Simulation summary

SOGGA11 gives Fe₂InPb (space group Imm2, #44) an atomic volume of 19.6 A^3/atom.
r2SCAN0 gives HfO₂ (space group Pca2₁, #29) (-4.5% axial strain in the [001] direction) a theoretical bandgap energy of 7.22 eV. Measurements on unstrained HfO2 (amorphous) find a band gap of 5.7 eV (electron energy loss spectroscopy).
GFN1-xTB (tight binding) predicts that PbTe (space group P6₃/mmc, #194) (+0.8% axial strain in the [11-20] direction) has an atomic volume of 30.2 A^3/atom. As measured, unstrained PbTe (Fm-3m) has a volume of 33.73 Å³/atom (diffraction).
r2SCAN gives ScPdAs (space group F-43m) (on the lattice of ScPdSb) an average nearest-neighbour interatomic distance of 2.749 Å and a mean bond length between the As site and its 4 nearest neighbours of 2.749 Å.